Computed values

Within PET-OMat-S+D3(BJ) (machine-learned potential), NiSi3P4 in I-42m, no. 121 (biaxial ε_∥ = -4.5%, (001) plane) is found to have a volume of 16.3 Å^3/atom. Measurements on unstrained NiSi3P4 (I-42m) find a volume of 17.22 Å³/atom (diffraction).
Within SevenNet-0 (machine-learned potential), BiSr2 in I4/mmm, no. 139 is found to have a volume of 40.3 Å^3/atom. As measured, it has a volume of 36.98 Å³/atom (diffraction).
SnGeO4 in I41/a, no. 88 was studied in PBEsol, where its volume equals 10.4 Å^3/atom.
fluorite-type lutetium dihydride was studied in r²SCAN, where its volume equals 10.4 Å^3/atom. In the lab, LuH2 (Fm-3m) shows a volume of 10.62 Å³/atom (diffraction).